Computed values

Calculations on cubic Rb3CrTe4 in No. 217 with SevenNet-l3i5 (machine-learned potential) yield a formation enthalpy of -0.5 eV/atom.
Calculations on cubic Nb3S in No. 223 with MS-B86bl yield a formation enthalpy of -0.1 eV/atom.
With PET-OMat-S (machine-learned potential), we obtain for Cu4ZnHgSn2Se4Te4 in Amm2 a formation enthalpy of -0.2 eV/atom.
Experimentally, Cu2GeSe3 (Cc) has a formation enthalpy of -173.9 kJ/mol (powder, 298 K, EMF with a solid Cu+ electrolyte). Calculations on Cu2GeSe3 in Cmc21 with DFT-r2SCAN yield a formation enthalpy of -0.3 eV/atom.
Calculations on triclinic Zn5HgTe6 in No. 1 with DFT-r2SCAN yield a formation enthalpy of -0.3 eV/atom.
With DFT-PBEsol, we obtain for monoclinic Sc4PTeSeS in No. 10 a formation enthalpy of -1.7 eV/atom.
Calculations on rhombohedral GdInS2 in No. 166 with DFT-PBEsol yield a formation enthalpy of -1.4 eV/atom.
Calculations on monoclinic ZnSn2HgSe4 in No. 10 with PET-OMat-S (machine-learned potential) yield a formation enthalpy of -0.3 eV/atom.